scheelite-type PbWO4 in I41/a
functional: DFT (r2SCAN)
remark: without LO-TO splitting
top zone-centre optical mode: 918 cm⁻¹
experiment: highest zone-centre phonon = 906 cm⁻¹ (scheelite, 300 K, Raman scattering)

CaCdF4 in P4/mmm
functional: DFT (r2SCAN)
remark: without LO-TO splitting
top zone-centre optical mode: 400 cm⁻¹

As8P8Te4 in P-1
functional: DFT (r2SCAN)
remark: without LO-TO splitting
top zone-centre optical mode: 450 cm⁻¹

Al2VO3(OH)3 in P212121
functional: PBEsol+U
remark: without LO-TO splitting
top zone-centre optical mode: 2329 cm⁻¹

LiClO4 in Cmcm
functional: DFT (r2SCAN)
remark: without LO-TO splitting
top zone-centre optical mode: 1219 cm⁻¹

Mg4Mn5(AsO4)6 in P21/c
functional: PBEsol+U
remark: without LO-TO splitting
top zone-centre optical mode: 865 cm⁻¹

SrNb2O6 in P63/mcm
functional: DFT (r2SCAN)
remark: without LO-TO splitting
top zone-centre optical mode: 743 cm⁻¹

KY(SO4)2 in C2
functional: DFT (r2SCAN)
remark: without LO-TO splitting
top zone-centre optical mode: 1301 cm⁻¹

CdCl2-type NiCl2 in R-3m
functional: PBE+U+D3
remark: without LO-TO splitting
top zone-centre optical mode: 276 cm⁻¹

Na2C2O4 in P-1
functional: hybrid DFT (HSE06)
remark: without LO-TO splitting
top zone-centre optical mode: 1689 cm⁻¹
experiment: Na2C2O4 (P21/c): highest zone-centre phonon = 1643 cm⁻¹ (Raman microprobe)

Al(SO4)F in Pna21
functional: hybrid DFT (HSE06)
remark: without LO-TO splitting
top zone-centre optical mode: 1357 cm⁻¹

spinel CdCr2S4 in Fd-3m
functional: PBEsol+U
remark: without LO-TO splitting
top zone-centre optical mode: 374 cm⁻¹
experiment: highest zone-centre phonon = 396 cm⁻¹ (cubic spinel, single crystal, Raman scattering)

Lu3ScO6 in R-3
functional: hybrid DFT (HSE06)
remark: without LO-TO splitting
top zone-centre optical mode: 661 cm⁻¹

HfSeS in R-3m
functional: DFT (r2SCAN)
remark: without LO-TO splitting
top zone-centre optical mode: 313 cm⁻¹

BaPa2O6 in I4/mmm
functional: DFT (r2SCAN)
remark: without LO-TO splitting
top zone-centre optical mode: 623 cm⁻¹

PtC2O2Cl2 in Cmcm
functional: r2SCAN+D4
remark: without LO-TO splitting
top zone-centre optical mode: 2208 cm⁻¹